First-principles data

According to PBEsol, InBPSb (R3m) (at 3 GPa) (remark: without LO-TO splitting) has a highest-frequency Γ mode without LO–TO splitting of 702 1/cm.
At the PBEsol level, SnSi2O6 (C2/c) (-0.5% (100) biaxial strain) (remark: without LO-TO splitting) shows a highest-frequency Γ mode without LO–TO splitting of 1103 1/cm.
According to PET-OMat-S (machine-learned potential), Tl2Pb2FeO6 (I4/mmm) (remark: doubtful: it relaxed to a cell whose proportions differ from the given one's by over 8%; without LO-TO splitting) has a highest-frequency Γ mode without LO–TO splitting of 578 1/cm.
At the SevenNet-l3i5 (machine-learned potential) level, yttrium aluminum sulfide (YAlS3) (R-3c) (remark: without LO-TO splitting) shows a highest-frequency Γ mode without LO–TO splitting of 379 1/cm.
According to PBE+D3(BJ), CdHgBr2I2 (P-4m2) (+3% (001) biaxial strain) (remark: without LO-TO splitting) has a highest-frequency Γ mode without LO–TO splitting of 160 1/cm.
According to PBEsol+D3, CaCd2As2 (P-3m1) (remark: without LO-TO splitting) has a highest-frequency Γ mode without LO–TO splitting of 199 1/cm.
At the PET-OMAD-S (machine-learned potential) level, Pt2Pd2GeSi3 (Pm) (remark: without LO-TO splitting) shows a highest-frequency Γ mode without LO–TO splitting of 385 1/cm.
At the PBE+D3(BJ) level, GaAlSeS (P3m1) (+1.2% (0001) biaxial strain) (remark: without LO-TO splitting) shows a highest-frequency Γ mode without LO–TO splitting of 468 1/cm.
At the LDA level, manganese rhodium nitride (Mn3RhN) (Pm-3m) (12 GPa) (remark: without LO-TO splitting) shows a highest-frequency Γ mode without LO–TO splitting of 669 1/cm.
At the GFN1-xTB (tight binding) level, zinc-blende indium phosphide (+2% uniaxial strain parallel to [111]) (remark: without LO-TO splitting) shows a highest-frequency Γ mode without LO–TO splitting of 329 1/cm. Experiment gives unstrained InP (zinc blende, F-43m) a highest zone-centre phonon of 305 cm⁻¹ (single crystal, 300 K, Raman scattering).
At the PET-MAD-S 1.6 (machine-learned potential) level, lithium indium oxide (I4_1/amd) (-3.6% (001) biaxial strain) (remark: without LO-TO splitting) shows a highest-frequency Γ mode without LO–TO splitting of 668 1/cm.
At the SevenNet-l3i5+D3(BJ) (machine-learned potential) level, PbGeSi2O8 (C2) (remark: without LO-TO splitting) shows a highest-frequency Γ mode without LO–TO splitting of 1034 1/cm.
At the PBE level, Ge2Si (C2/m) (+1% (001) biaxial strain, out-of-plane dimension fixed) (remark: without LO-TO splitting) shows a highest-frequency Γ mode without LO–TO splitting of 441 1/cm.
According to PBEsol, cadmium mercury sulfide (Cd2HgS3) (I-4m2) (-2% (001) biaxial strain) (remark: without LO-TO splitting) has a highest-frequency Γ mode without LO–TO splitting of 292 1/cm.
According to PBE+D3(BJ), ReSTe (R3m) (remark: without LO-TO splitting) has a highest-frequency Γ mode without LO–TO splitting of 379 1/cm.
At the rigid-ion Morse (force field) level, SnGeSi2O8 (Pm) (remark: without LO-TO splitting) shows a highest-frequency Γ mode without LO–TO splitting of 969 1/cm.
At the PET-OMat-S (machine-learned potential) level, the Mn-Fe-Co compound MnFe4Co3 (Pm) (remark: without LO-TO splitting) shows a highest-frequency Γ mode without LO–TO splitting of 309 1/cm.
At the GFN1-xTB (tight binding) level, a nanosheet of niobium diselenide (remark: without LO-TO splitting) shows a highest-frequency Γ mode without LO–TO splitting of 265 1/cm.
According to MACE-MPA-0 (machine-learned potential), cubic CsPbF3 (Pm-3m) (+1% biaxial strain in the (001) plane) (remark: without LO-TO splitting) has a highest-frequency Γ mode without LO–TO splitting of 141 1/cm.
At the PBE level, SrCaTa2O6 (P4/mmm) (remark: without LO-TO splitting) shows a highest-frequency Γ mode without LO–TO splitting of 674 1/cm.
According to MACE-MPA-0+D3(BJ) (machine-learned potential), cubic silver(I) oxide (Pn-3m) (-0.8% (110) biaxial strain) (remark: without LO-TO splitting) has a highest-frequency Γ mode without LO–TO splitting of 524 1/cm. As measured, unstrained Ag2O (Pn-3m) has a highest zone-centre phonon of 540 cm⁻¹ (powder, 300 K, far-infrared absorption).
According to PBE, rhombohedral potassium niobate (R3m) (-2.4% [11-20] uniaxial strain, lateral dimensions fixed) (remark: without LO-TO splitting) has a highest-frequency Γ mode without LO–TO splitting of 589 1/cm. When unstrained KNbO3 (R3m) is measured, the highest zone-centre phonon is 600 cm⁻¹ (A1(TO) frequency).
At the ADP (force field) level, hcp Cu (P63/mmc) (-2.4% biaxial strain in the (11-20) plane) (remark: without LO-TO splitting) shows a highest-frequency Γ mode without LO–TO splitting of 288 1/cm.
At the PET-OMAD-S (machine-learned potential) level, Na2CuClBr2 (P3m1) (remark: without LO-TO splitting) shows a highest-frequency Γ mode without LO–TO splitting of 230 1/cm.